DFT results

tetragonal Nb1 O8 Sc1 Si2 [No. 119]; PBEsol; volume: 10.4 Å^3/atom
Pb3Bi2Te6 [R-3m]; LDA; volume: 32.8 Å^3/atom
Li4Sr3SnGeN6 [Cm]; MS0; volume: 13.6 Å^3/atom
cubic Ir1 Nb1 Ta2 [No. 225]; rVV10; volume: 17.3 Å^3/atom
herzenbergite (SnS), under 1.5 GPa pressure; PET-OMAD-S (machine-learned potential); volume: 22.4 Å^3/atom [experiment: SnS (Pnma) at ambient pressure: volume 24.54 Å³/atom (diffraction)]
In5NP4 [I-4]; r2SCAN; volume: 23.3 Å^3/atom
orthorhombic In1 Pt2 Zn1 [No. 47]; HSE06; volume: 15.9 Å^3/atom
Sc2Au2CuAg [I4/mmm]; optB86b-vdW; volume: 17.5 Å^3/atom
L12 TiPd<sub>3</sub>; r2SCAN; volume: 14.7 Å^3/atom [experiment: volume 13.94 Å³/atom (diffraction)]
monoclinic As1 Co2 O2 Sb1 [No. 4]; r2SCAN+rVV10; volume: 12.4 Å^3/atom
wolframite-type MgMoO<sub>4</sub>, under 2 GPa pressure; PBEsol; volume: 10.7 Å^3/atom [experiment: MgMoO4 (C2/m) at ambient pressure: volume 13.23 Å³/atom (293 K, diffraction)]
hexagonal Al1 Pt1 Y1 [No. 189]; TM; volume: 19.3 Å^3/atom
tetragonal Ge1 O8 Ti2 Zr1 [No. 82]; AM05; volume: 10.0 Å^3/atom
Sc4TiVNi6 [C2/m], at 15 GPa; HISS; volume: 13.4 Å^3/atom
rhombohedral Al1 Lu2 O6 Y1 [No. 148]; r2SCAN; volume: 12.3 Å^3/atom
tetragonal Mg1 O6 Ta2 [No. 136], -1.6% [110] uniaxial strain; r2SCAN; volume: 11.3 Å^3/atom [experiment: unstrained Mg1 O6 Ta2 (P42/mnm): volume 11.38 Å³/atom (diffraction)]
cotunnite-type CaH<sub>2</sub>; PET-OMAD-S (machine-learned potential); volume: 11.4 Å^3/atom [experiment: volume 11.98 Å³/atom (diffraction)]
tetragonal Al6 Ni1 Rh4 Ru1 [No. 139]; LDA; volume: 12.7 Å^3/atom
GaAl2BAs4 [P3m1]; HSE06; volume: 20.6 Å^3/atom
trigonal As2 Ca1 Cr2 [No. 164]; PET-OMat-S (machine-learned potential) (remark: not the ground state); volume: 21.5 Å^3/atom
SnSi4Ge2C3 [Cm]; r2SCAN; volume: 15.1 Å^3/atom
trigonal F6 Hg1 Rb1 Sc1 [No. 149], +1.2% [11-20] uniaxial strain; r2SCAN; volume: 19.2 Å^3/atom
monoclinic Sb3 Sc1 Se4 Te2 [No. 6]; rVV10; volume: 29.4 Å^3/atom
BaBiBS4 [C2/m]; r2SCAN; volume: 25.6 Å^3/atom [experiment: volume 24.76 Å³/atom (293 K, diffraction)]